Calculated properties

| crystal | symmetry | case | theory | remark | result | expt. |
|---|---|---|---|---|---|---|
| PdPtTe4 | C2/m | - | PBE | - | formation energy -0.36 eV/atom | - |
| Ge3C | R3m | (11-20) slab, film thickness 7.1 Å | LDA | - | work function 4.51 eV | - |
| Ga6PSb5 | P1 | neutral Ga-on-Sb antisite defect (GaSb) (site 5 of 5), 24-atom supercell, referenced to the pure elements | r2SCAN | doubtful: it includes the strain energy of another functional's geometry | formation energy 1.13 eV | - |
| CdPb3O4 | P4mm | sheet, 2 layers | r2SCAN+rVV10 | doubtful | ionization energy 3.97 eV | - |
| B2 CsBr | - | (110) slab, film thickness 15.0 Å | HSE06@PBE | - | electron affinity 0.99 eV | - |
| alpha-BiFeO3 | - | Pb dopant on a Bi site (PbBi), 1/6 substitution | PBE | - | theoretical widest gap near the Fermi level 0.292 eV; theoretical gap between filled and empty levels 0.000 eV | - |
| NiAl | R-3m | Fe substituting for Ni, under +1.6% of biaxial strain in the (0001) plane ({111} on the underlying cubic axes), 1 in 16 | PBE | - | lattice constant a 2.775 Å; lattice constant c 11.65 Å; mean distance from the doped site to its 12 nearest neighbours 2.646 Å; change in volume per atom 0.196 % | - |
| Li2ZnSnSe4 | I-4 | Cd dopant on a Zn site (CdZn), 1/4 substitution | PBE | - | theoretical widest gap near the Fermi level 1.468 eV; theoretical gap between filled and empty levels 1.468 eV | undoped Li2ZnSnSe4 (Pc): band gap = 2.0 eV (powder, diffuse reflectance) |
| α-GeSe | - | two-dimensional crystal, layer count 3 | rev-vdW-DF2 | - | ionization energy 4.71 eV | GeSe (orthorhombic (GeS-type, Pnma)): ionisation energy = 5.47 eV (photoemission) |
| AlAs | - | (110) slab, film thickness 8.1 Å | PBEsol | - | ionization energy 5.44 eV | AlAs (F-43m): ionisation energy = 6 eV |
| PtSn4 | Ccce | (001) slab, film thickness 6.4 Å | LDA | - | density of states within about 0.2 eV of the Fermi level 0.475 states/eV per atom | - |
| LiI | - | (110) film, about 11 Å thick, with H for the outermost I | HSE06@PBE | - | ionization energy 4.70 eV | - |
| In5GaTe2Se4 | - | two-dimensional crystal | LAK | doubtful: it includes the strain energy of another functional's geometry | formation energy -0.59 eV/atom | - |
| Au3AgIn | P3m1 | - | MACE-MPA-0 (machine-learned potential) | without LO-TO splitting | highest zone-center phonon frequency 138 cm-1 | - |
| HgTe | I-4m2 | (100) slab, film thickness 14.7 Å | PBEsol | - | mean distance to the nearest neighbour 2.978 Å; distance between the film's outermost nuclei 12.15 Å; shortest distance between two atoms 2.941 Å | - |
| IrSbTe | Pca21 | - | PBE | doubtful: it includes the strain energy of another functional's geometry | formation energy -0.40 eV/atom | - |
| LaNi2Si2 | - | (100)-oriented film, slab thickness of about 8 Å, indexed in the ordered cell, La atoms nearest the surface replaced with Y | RPBE | - | density of states within about 0.2 eV of the Fermi level 0.673 states/eV per atom | - |
| WMoS4 | P-6m2 | neutral S vacancy (VS) (next to 3 Mo), 24-atom supercell, referenced to the pure elements | vdW-DF-C09 | doubtful: it includes the strain energy of another functional's geometry | formation energy 3.64 eV | - |
| Co3NiH4 | Pm-3m | - | vdW-DF-cx | - | density of states within about 0.4 eV of the Fermi level 0.829 states/eV per atom; spin polarisation near the Fermi level -59.26 %; largest spin moment on one atom 0.979 μB | - |
| fluorite-type PbF2 | - | (111) slab, film thickness 13.6 Å | PET-OMat-S (machine-learned potential) | - | surface energy 0.21 J/m2 | - |
| RbFe2As2 | I4/mmm | (101) slab, film thickness 10.7 Å | PBEsol | - | surface energy 0.98 J/m2 | - |
| Ba2HfZrO6 | P4/mmm | Cl substituting for O (next to 2 Hf), 1 in 18 | PBEsol | - | lattice constant a 5.899 Å; lattice constant c 4.326 Å; mean distance from the doped site to its 2 nearest neighbours 2.463 Å; change in volume per atom 3.609 % | - |
| 3R-MoTe2 | - | two-dimensional crystal, layer number N = 1 | rVV10 | - | cleavage energy 0.44 J/m2 | - |
| HfTaSe2Te2 | Pm | two-dimensional crystal, layer number N = 1 | PBE | doubtful | density of states within about 0.2 eV of the Fermi level 0.498 states/eV per atom | - |
| LiTa2S4 | - | neutral Ta vacancy in a sheet, 28-atom cell | PBEsol | doubtful | work function 5.83 eV | - |
| MnP-type RhGe | - | (001) slab, film thickness 9.7 Å | r2SCAN+SOC | doubtful: it includes the strain energy of another functional's geometry | surface energy 1.73 J/m2 | - |
| Pt2Bi3Sb | R-3 | (0001) slab, film thickness 11.9 Å | PBEsol | - | mean distance to the nearest neighbour 2.734 Å; distance between the film's outermost nuclei 10.54 Å; shortest distance between two atoms 2.701 Å | - |
| Ag2CuSn | Pm | - | PBEsol | - | volume 16.8 Å³/atom | - |
| karrooite (MgTi2O5) | Cmcm | (001) slab, film thickness 5.0 Å | PBE | - | ionization energy 6.03 eV | - |
| Fe2Co3Ni3 | P-4m2 | - | LDA | - | lattice constant a 3.462 Å; lattice constant c 6.806 Å | - |
| Ti2CN | R-3m | (10-10) slab, film thickness 4.4 Å | r2SCAN+rVV10 | - | theoretical band gap 0.00 eV | - |
| 2H-WSe2 | - | - | B3LYP | - | theoretical widest gap near the Fermi level 1.896 eV; theoretical gap between filled and empty levels 1.896 eV | band gap = 1.2 eV (indirect) |